Calculated properties

We ran GGA-PBE on α-MgSO4 and found that its ρ_calc is 2.901 g/cm3, its mean nearest-neighbor separation is 1.574 Å, its cell length a is 5.216 Å, its b-axis length is 8.005 Å, its c lattice constant is 6.599 Å and its Mg–neighbour distance averaged over the 6 closest atoms is 2.126 Å. In the lab, it shows a density of 2.96 g/cm³ (orthorhombic) and a = 5.175, b = 7.876, c = 6.495 Å (300 K, neutron powder diffraction, on the paper's own axes). We ran r²SCAN on CuRuRhNiAl4 in Pm (2 + 2 superlattice) and found that its ρ_calc is 7.023 g/cm3, its mean nearest-neighbor separation is 2.527 Å, its cell length a is 8.272 Å, its b-axis length is 2.984 Å, its c lattice constant is 8.317 Å and its conventional unit cell angle β is 90.47 °. When orthorhombic InGaAsP in Pmm2, orthorhombic (3 + 3 superlattice) is calculated with GGA-PBE, the ρ_calc is 4.819 g/cm3, the mean nearest-neighbor separation is 2.508 Å, the cell length a is 4.124 Å, the b-axis length is 4.133 Å, the c lattice constant is 17.62 Å and the Ga–neighbour distance averaged over the 4 closest atoms is 2.471 Å. We ran GGA-PBEsol on ZrWN2 in P-6m2 and found that its ρ_calc is 11.46 g/cm3, its mean nearest-neighbor separation is 2.195 Å, its cell length a is 2.931 Å, its c lattice constant is 5.900 Å and its Zr–neighbour distance averaged over the 6 closest atoms is 2.354 Å. When tetragonal In2NaLiO2 in P4/mmm, tetragonal (2 + 2 superlattice) is calculated with GGA-PBE, the ρ_calc is 5.113 g/cm3, the mean nearest-neighbor separation is 2.259 Å, the cell length a is 3.244 Å, the c lattice constant is 18.00 Å, the Li–neighbour distance averaged over the 4 closest atoms is 2.294 Å and the Na–neighbour distance averaged over the 4 closest atoms is 2.294 Å. We ran GGA-PBE on trigonal AlGaN2 in P3m1, trigonal (3 + 3 superlattice) and found that its ρ_calc is 4.625 g/cm3, its mean nearest-neighbor separation is 1.926 Å, its cell length a is 3.173 Å, its c lattice constant is 15.41 Å, its Ga–neighbour distance averaged over the 4 closest atoms is 1.956 Å and its Al–neighbour distance averaged over the 4 closest atoms is 1.919 Å. We ran r²SCAN on monoclinic Ga3AlP2As2 in Cm, monoclinic and found that its ρ_calc is 4.318 g/cm3, its mean nearest-neighbor separation is 2.389 Å, its cell length a is 14.60 Å, its b-axis length is 3.924 Å, its c lattice constant is 6.789 Å and its conventional unit cell angle β is 117.7 °. When fcc Cu is calculated with GGA-PBEsol, the ρ_calc is 9.306 g/cm3, the mean nearest-neighbor separation is 2.522 Å, the cell length a is 3.566 Å and the Cu–neighbour distance averaged over the 12 closest atoms is 2.522 Å. Experiment gives it a density of 8.93 g/cm³ (wire) and a = 3.615 Å (polycrystal, electropolished, commercial-purity copper M1, X-ray diffraction). We ran GGA-PBEsol on tetragonal ZrNbCN in P4/nmm, tetragonal (2 + 2 superlattice) and found that its ρ_calc is 7.625 g/cm3, its mean nearest-neighbor separation is 2.207 Å, its cell length a is 3.180 Å, its c lattice constant is 9.052 Å, its Zr–neighbour distance averaged over the 6 closest atoms is 2.259 Å and its Nb–neighbour distance averaged over the 6 closest atoms is 2.248 Å. When tetragonal AlGaP2 in P-4m2, tetragonal (2 + 2 superlattice) is calculated with GGA-PBEsol, the ρ_calc is 3.247 g/cm3, the mean nearest-neighbor separation is 2.361 Å, the cell length a is 3.860 Å, the c lattice constant is 10.89 Å, the Al–neighbour distance averaged over the 4 closest atoms is 2.365 Å and the Ga–neighbour distance averaged over the 4 closest atoms is 2.359 Å. When ZrTiN2 in P-6m2 (3 + 3 superlattice) is calculated with GGA-PBE, the ρ_calc is 6.361 g/cm3, the mean nearest-neighbor separation is 2.212 Å, the cell length a is 3.076 Å, the c lattice constant is 15.97 Å, the Zr–neighbour distance averaged over the 6 closest atoms is 2.260 Å and the Ti–neighbour distance averaged over the 6 closest atoms is 2.180 Å. When orthorhombic Fe4MnPtPd2 in Pmmm, orthorhombic (1 + 1 superlattice) is calculated with GGA-PBEsol, the ρ_calc is 11.14 g/cm3, the mean nearest-neighbor separation is 2.563 Å, the cell length a is 2.653 Å, the b-axis length is 3.619 Å, the c lattice constant is 10.65 Å and the Pt–neighbour distance averaged over the 12 closest atoms is 2.652 Å. When rhombohedral Zr3Nb3Hg2 in R32, rhombohedral (1 + 1 superlattice) is calculated with GGA-PBEsol, the ρ_calc is 10.19 g/cm3, the mean nearest-neighbor separation is 2.758 Å, the cell length a is 7.575 Å, the c lattice constant is 9.378 Å, the Zr–neighbour distance averaged over the 14 closest atoms is 3.134 Å and the Nb–neighbour distance averaged over the 14 closest atoms is 3.115 Å. We ran GGA-PBEsol on hexagonal LuIr3B2 in P6/mmm, hexagonal and found that its ρ_calc is 16.43 g/cm3, its mean nearest-neighbor separation is 2.348 Å, its cell length a is 5.393 Å, its c lattice constant is 3.102 Å and its Lu–neighbour distance averaged over the 20 closest atoms is 3.111 Å. We ran r²SCAN+D3(BJ) on monoclinic HfZrTaNbSe8 in Pm, monoclinic (2 + 2 superlattice) and found that its ρ_calc is 6.936 g/cm3, its mean nearest-neighbor separation is 2.615 Å, its cell length a is 6.283 Å, its b-axis length is 3.607 Å, its c lattice constant is 24.83 Å and its conventional unit cell angle β is 90.17 °. When orthorhombic Ta2NbCrP4 in Pmm2, orthorhombic (1 + 1 superlattice) is calculated with GGA-PBE, the ρ_calc is 8.646 g/cm3, the mean nearest-neighbor separation is 2.455 Å, the cell length a is 3.280 Å, the b-axis length is 6.511 Å, the c lattice constant is 5.671 Å and the Nb–neighbour distance averaged over the 6 closest atoms is 2.560 Å.